DFT results

| Compound | Space group | expt. | Functional | Remark | Result |
|---|---|---|---|---|---|
| tetragonal AuCsNTeU | P4/nmm | - | DFT-r2SCAN | the magnetic order is undecided | maximum local magnetic moment 1.42 μ_B; saturation magnetization 0.14 T; magnitude of the spin polarization at the Fermi level 85 %; FM stabilisation energy against the most favourable competing order 0.0 meV per magnetic atom |
| NiAs-type vanadium phosphide | - | formation enthalpy -255.2 kJ/mol (298 K) | DFT-PBE | - | E_f -0.8 eV atom⁻¹ |
| Zr3C2 | Fddd | - | DFT-r2SCAN | - | E_f -0.9 eV atom⁻¹ |
| hexagonal B2KPbPt6 | P6/mmm | - | DFT-r2SCAN | - | E_f -0.3 eV atom⁻¹ |
| hexagonal CaCu4Ga | P-6m2 | - | DFT-r2SCAN | - | atomic volume 15 A^3/atom |
| tetragonal GdRu4Si3Ta | P4/nmm | - | DFT-r2SCAN | - | atomic volume 16 A^3/atom |
| orthorhombic sodium barium orthovanadate | Cmcm | - | DFT-r2SCAN | - | magnetic moment 0.0 Bohr magnetons per atom |
| tetragonal CuP2Y | P4/nmm | - | DFT-PBE | - | modulus of elasticity in shear 46 GPa; Young's modulus (Y) 121 GPa |
| orthorhombic Na2NiO4Ti | Pmma | - | r2SCAN+U | - | theoretical energy gap 2.2 eV |
| rhombohedral aluminum arsenite | R-3 | - | DFT-r2SCAN | - | theoretical density 3.81 g/cm3; energy relative to the most stable decomposition products -2 meV per atom; cohesive energy 5.29 eV atom⁻¹ |
| cubic Ba2BiNdO6 | Fm-3m | - | DFT-PBE | - | E_f -2.3 eV atom⁻¹ |
| orthorhombic MnNaO4V | Pnma | volume 12.49 Å³/atom (293 K, diffraction) | r2SCAN+U+rVV10 | - | atomic volume 12 A^3/atom |